Calculated properties

Pd4Au3Pb in I4/mmm by r2SCAN -> theoretical bandgap energy 0.0 eV
AgInGeS4 in I-4 by HSE06 -> theoretical bandgap energy 2.6 eV
TeSe6Cl2 in C2/c by r2SCAN+rVV10 -> theoretical bandgap energy 1.8 eV
Ga16Mo7SeO48 in Fmmm, start: r²SCAN by GW (G₀W₀@r2SCAN) -> theoretical bandgap energy 2.2 eV
TlAg17In9Al9O36 in P3m1 by r2SCANh -> theoretical bandgap energy 1.7 eV
Bi16FeSn15O56 in P-1 by HSE06 -> theoretical bandgap energy 1.6 eV
CaMg8Zn3Te12 in P1 by r2SCAN+rVV10 -> theoretical bandgap energy 2.6 eV
Sc2GeTe4 in R-3m by DD-r2SCANH with spin-orbit coupling -> theoretical bandgap energy 1.2 eV
molybdenum sulfide selenide (MoSeS) in P63mc by HSE06+D3 -> theoretical bandgap energy 1.2 eV [experiment: MoSeS (Janus 1H monolayer, P3m1): optical gap 1.75 eV (monolayer, 77 K, photoluminescence)]
BaMg2F6 in P4/mmm by HSE06 -> theoretical bandgap energy 9.4 eV
V7Cr in I4/mmm by r2SCAN -> theoretical bandgap energy 0.0 eV
scandium vanadate (ScVO4) in P-1 by r2SCAN+U -> theoretical bandgap energy 3.6 eV [experiment: ScVO4 (I41/amd): optical gap 3.49 eV (77 K, lowest band of the luminescence excitation spectrum)]
FeAl8Si7O28 in P1 by PBE0 -> theoretical bandgap energy 3.0 eV
Ga11O15N in P1 by HSE06 -> theoretical bandgap energy 3.5 eV
RbAlH2 in Cmcm by DD-RSH-CAM with spin-orbit coupling -> theoretical bandgap energy 2.1 eV
GaAl4Sb5 in Imm2 by G0W0 with spin-orbit coupling -> theoretical bandgap energy 1.6 eV [experiment: Al0.8Ga0.2Sb (alloy, F-43m): band gap 1.49 eV (300 K, cast ingot, p-type 8.6e17 to 2.8e18 cm-3, optical)]
magnesium metasilicate (MgSiO3) in Pbca by DD-RSH-CAM -> theoretical bandgap energy 9.2 eV [experiment: band gap 8.8 eV (enstatite, 300 K, normal-incidence specular reflectance)]
Ti16Sn8O47Te in Cm by r2SCANh -> theoretical bandgap energy 1.4 eV
Na7Sr8Mn8CuH48 in Imm2 by HSE06 -> theoretical bandgap energy 2.6 eV
Cu3Au-type Pt3Sn by LDA -> theoretical bandgap energy 0.0 eV
Ag2CuAsO4 in P1 by HSE06 -> theoretical bandgap energy 1.1 eV
SrCa2V2O8 in R-3 by r2SCAN+U -> theoretical bandgap energy 4.1 eV
Ag2GeSeS2 in Cmc21 by HSE06 -> theoretical bandgap energy 1.5 eV
In2(CN2)3 in R-3c by DD-RSH-CAM with spin-orbit coupling -> theoretical bandgap energy 4.7 eV
FeTe8S7O32 in P1 by r2SCAN -> theoretical bandgap energy 0.4 eV
SiP2O7 in P63/m by HSE06 -> theoretical bandgap energy 8.3 eV
Li7FeTa8O24 in P1 by HSE06 -> theoretical bandgap energy 1.0 eV
LaRh6Ge4 in P-6m2 by r2SCAN -> theoretical bandgap energy 0.0 eV
MgSb2(PO4)2(OH)2 in P1 by r2SCAN -> theoretical bandgap energy 4.0 eV
Ca3Si2O6(OH)2·2H2O in Cc by HSE06 -> theoretical bandgap energy 6.6 eV
Pt11HfS24 in R-3 by HSE06 -> theoretical bandgap energy 1.2 eV
KNaSe in Pnma by DD-r2SCANH with spin-orbit coupling -> theoretical bandgap energy 4.2 eV